| compound | symmetry | case | functional | result | expt. |
|---|---|---|---|---|---|
| FeYAsS | P4/nmm | (001)-layered antiferromagnetic order | PW91 | calculated band gap 0.00 eV | - |
| W3Ag2 | Fmmm | - | DFT (PBEsol) | lattice constant a 3.163 Å; lattice constant b 4.443 Å; lattice constant c 22.85 Å; density 15.87 g/cm³; mean distance to the nearest neighbour 2.715 Å; shortest distance from Ag to its first shell of neighbours 2.727 Å | - |
| Ni3Ga2Sn2 | Cm | uniaxial strain ∥ [100]: -1% | DFT (PBE) | longest distance from Ni to its first shell of neighbours 2.775 Å; mean transverse strain 0.369 % | - |
| cesium peroxide | Immm | biaxial ε∥ = -1%, (100) plane | PET-MAD-S 1.6 (machine-learned potential) | volume 25.9 Å³ per atom | unstrained CsO (Immm): volume = 26.11 Å³/atom (diffraction) |
| Y6PbSn | P4/mmm | - | DFT (PBE) | calculated band gap 0.00 eV | - |
| Si8C7Ge | Pm | - | PET-OMAD-S (machine-learned potential) | lowest optical phonon at the zone centre (negative if imaginary) 122.9 cm⁻¹ | - |
| Ni2Cu3Al3 | P-6m2 | - | MACE-MPA-0 (machine-learned potential) | volume 13.2 Å³ per atom | - |
| LuTaO4 | Pmn21 | - | PBE0@PBE | calculated smallest direct gap 7.196 eV | - |
| Ag2In2SeTe3 | C2 | - | PET-MAD-S 1.6+D3(BJ) (machine-learned potential) | lowest optical phonon at the zone centre (negative if imaginary) 23.88 cm⁻¹ | - |
| NaBeAs | P6_3/mmc | initial space group P63/mmc | DFT (PBE) | formation energy -0.39 eV per atom | - |
| iron diantimonide | Pnnm | biaxial ε∥ = -1.5%, (010) plane | MACE-MPA-0 (machine-learned potential) | energy relative to the unstrained cell 5.832 meV/atom; mean in-plane stress, positive in tension -3.173 GPa | - |
| Co2ZrSi6 | P-3m1 | biaxial ε∥ = -1%, (11-20) plane | DFT (PBE) | strain normal to the (11-20) plane 0.920 % | - |